Neutral Al_i in Sr3NiAl3Ge2 (P31m) (27-atom cell) was studied in r2SCAN+SOC, where its near-Fermi-level density of states (DOS, window half-width ≈ 0.4 eV) equals 0.278 states/eV per atom.
Within LDA, CoSi(100) surface (Pnma) (5.3 Å film) (remark: doubtful: it includes the strain energy of another functional's geometry) is found to have an E_surf of 3.3 J m-2.
Within r2SCAN+SOC, Hf_V (13-fold site) in V2P (Pnma) (1 in 16) is found to have a near-Fermi-level density of states (DOS, window half-width ≈ 0.4 eV) of 0.719 states/eV per atom.
Neutral Ti_Ta in HfTi2TaN4 (Pmm2) (32-atom cell, from the pure elements) was studied in MS2 (remark: doubtful: it includes the strain energy of another functional's geometry), where its energy of formation equals -1.1 eV.
Within HSE, Hf2VC3 (P-3m1) (remark: doubtful: it includes the strain energy of another functional's geometry) is found to have an E_f of -0.8 eV atom⁻¹.
Within HSE, Y5Sc3P8 (R-3m) is found to have a mean atomic volume of 21 Å³/atom.
Within GGA-PBEsol, neutral Va_Ag (site 2 of 4) in Ag5Cu3 (P-4m2) (32-atom cell, Cu-rich) is found to have an energy of formation of 1.1 eV.
Ti_Sn (6-fold site) in Sn3O4 (P21/c) (1 in 12) was studied in BEEF-vdW, where its computed largest energy gap near the Fermi level equals 2.119 eV and its computed HOMO-LUMO gap equals 2.119 eV. Experimentally, Sn3O4 (P21/c) has a band gap of 2.61 eV (nanostructure, diffuse reflectance).
CaPb4S5 (I4/m) was studied in r²SCAN, where its computed largest energy gap near the Fermi level equals 1.449 eV and its computed HOMO-LUMO gap equals 1.449 eV.
Zr2Sn(100) surface (Pnma) (11.8 Å film) was studied in r²SCAN, where its E_surf equals 1.7 J m-2.
Within HSE, the (110) surface of NbCrN (P4/nmm) (8.5 Å film) is found to have a near-Fermi-level density of states (DOS, window half-width ≈ 0.2 eV) of 0.277 states/eV per atom.
Within SevenNet-0 (machine-learned potential), the (11-20) surface of HgZnS2 (R3m) (5.9 Å film) is found to have an E_surf of 0.3 J m-2.
Within MS0, Nb2Co2In(100) surface (P4/mbm) (3.5 Å film) (remark: doubtful: it includes the strain energy of another functional's geometry) is found to have an E_surf of 1.9 J m-2.
tetragonal KN3 (I4/mcm) was studied in PET-OMat-S (machine-learned potential), where its G_VRH equals 12.44 GPa, its E_VRH equals 30.79 GPa, its elastic modulus C11 equals 42.43 GPa, its elastic modulus C12 equals 16.50 GPa, its elastic modulus C13 equals 7.67 GPa and its elastic modulus C33 equals 31.74 GPa. In experiments on KN3 (I4/mcm), the C13 is 11.7 GPa (ultrasonic) and the C33 is 32.3 GPa (ultrasonic).
Within vdW-DF-cx, neutral Cu_Mg in MgCu2GeSe4 (I-42m) (32-atom cell) is found to have a computed HOMO-LUMO gap of 0.000 eV.
Within r²SCAN, HfPd2Ag (P4/mmm) is found to have a lattice parameter along the a axis of 3.415 Å, a cell parameter along the c axis of 5.785 Å, a ρ_calc of 12.29 g/cm³, an average nearest-neighbor distance of 2.811 Å and a minimum atomic pair distance r_min of 2.807 Å.
Within HSE, the (100) surface of Pd3Ni (I4/mmm) (3.8 Å film) (remark: doubtful: the cells may be in different spin or electronic states, so their differences needn't come from the stated change) is found to have a total magnetic moment per atom of 0.5 μB/atom.
Within GGA-PBEsol, Pb_Mn in MnCo2Sn (Fm-3m) (1 in 8) is found to have a lattice parameter along the a axis of 5.957 Å, an average distance from the dopant site to its 8 nearest neighbors of 2.623 Å and a change in cell volume per atom of 2.930 %.
Neutral Va_N (site 2 of 4) in Zr4NbCN4 (R3m) (30-atom cell) was studied in r2SCAN+D3(BJ), where its near-Fermi-level density of states (DOS, window half-width ≈ 0.4 eV) equals 0.346 states/eV per atom.
NiAs-type NbS(11-20) surface (9.8 Å film) was studied in HSE, where its computed band gap equals 0.0 eV.
Within r2SCAN+D3(BJ), H6SeSBr2 (R3m) (remark: doubtful: it relaxed to a cell whose proportions differ from the given one's by over 8%) is found to have an elastic modulus C33 of 15.42 GPa, an elastic modulus C44 of 10.20 GPa, a mixing energy relative to H3SBr and H3SeBr in the R3m structure of 0.965 meV per atom and a Poisson's ratio (Voigt–Reuss–Hill average) of 0.295.
In3SbTe2(100) surface (Immm) (4.3 Å film) was studied in r²SCAN (remark: doubtful), where its work function equals 4.6 eV.
Within r²SCAN, Sb substituting for Se (site 2 of 4) in Hg5Zn2Se7 (P1) (1 in 14) is found to have a ΔE_sub of 1.6 eV.
ScPd3Au3 (R-3) was studied in GGA-PBEsol, where its mean atomic volume equals 16 Å³/atom.